Formula & Space group & System & Theory & Remark & Result & measured \\
\hline
tetragonal CaAl$_2$S$_4$ (calcium thioaluminate) & I422 & - & SG4 & - & static permittivity 12.0 & - \\
rhombohedral AlCdSbSe & R3m & constrained to the CdAlSbS lattice & DFT (PBEsol) & without LO-TO splitting & top optical phonon 360 cm-1 & - \\
cubic AuTi$_3$N & Pm-3m & +1% (001) biaxial strain & hybrid DFT (HSE06) & - & volume 13.9 Å³/atom & - \\
InGa5Te3Se3 & Cm & - & PET-OMAD-S+D3(BJ) (machine-learned potential) & - & lowest optical phonon at the zone centre (negative if imaginary) 35.25 cm⁻¹ & - \\
BaV2O6 & C2/m & - & hybrid DFT (HSE06) & - & lowest optical phonon at the zone centre (negative if imaginary) 76.82 cm⁻¹ & - \\
rhombohedral CdB$_2$SiO$_6$ & R-3 & - & hybrid DFT (HSE06) & without LO-TO splitting & top optical phonon 1281 cm-1 & - \\
monoclinic AgNCO & P2$_1$/m & -3% uniaxial deformation along [100] & PET-MAD-S 1.6+D3(BJ) (machine-learned potential) & - & volume 13.8 Å³/atom & unstrained AgNCO (P21/m): volume = 14.89 Å³/atom (diffraction) \\
monoclinic NbTaLa$_2$S$_8$ & C2 & - & DFT (PBEsol) & - & bulk modulus 74 GPa & - \\